PBE+U run on Cd2AsVO6 (Cmc21) finished: cell volume per atom = 13.4 Å3/atom
PBE+D3(BJ) run on ordered Hf0.5Zr0.5Br4 (P2), lattice fixed to that of HfZrCl8 finished: calculated electronic band gap = 2.39 eV
GGA-PBE run on NdPtSn (P-62m) (remark: doubtful) finished: density of states within about 0.2 eV of the Fermi energy = 1.271 states/eV per atom, spin polarization near the Fermi level = 74.00 %
GGA-PBEsol run on gamma′-Co4N finished: density of states within about 0.2 eV of the Fermi energy = 1.348 states/eV per atom, spin polarization near the Fermi level = -78.79 %, largest atomic spin magnetic moment = 1.899 μ_B; vs observed: Co4N (Pm-3m): ordered moment = 1.48 μB (film, for Co, 300 K, XMCD)
GGA-PBE run on Sc4MnPb (F-43m) finished: net magnetization = 0.05 Bohr magnetons per atom
GGA-PBE run on TaNb2V3N6 (Pm) finished: density of states within about 0.4 eV of the Fermi energy = 0.174 states/eV per atom
MACE-MPA-0 (machine-learned potential) run on RuIr (P-6m2) finished: E_f = -0.03 eV per atom
r²SCAN run on ordered AlP0.5As0.5 (P3m1) finished: cell volume per atom = 21.7 Å3/atom
GGA-PBE run on zinc-blende CrSb (F-43m) finished: E_f = 0.61 eV per atom; vs observed: CrSb (P63/mmc): formation enthalpy = -5.999 kJ/mol (powder, 298 K, high-temperature direct synthesis calorimetry)
GGA-PBE run on HfNiCd (P-62m) finished: cell volume per atom = 17.3 Å3/atom
LDA run on VTe2, atomically thin sheet, uniaxial strain ε_yy = +0.75%, y in-plane and ⊥ shortest lattice vector finished: workfunction = 4.93 eV
GGA-PBEsol run on Ti4CN (I-4m2), +2% axial strain in the [100] direction finished: density of states within about 0.2 eV of the Fermi energy = 0.547 states/eV per atom, elastic strain energy = 5.315 meV atom⁻¹, stress along the uniaxial loading direction (positive for tension) = 6.784 GPa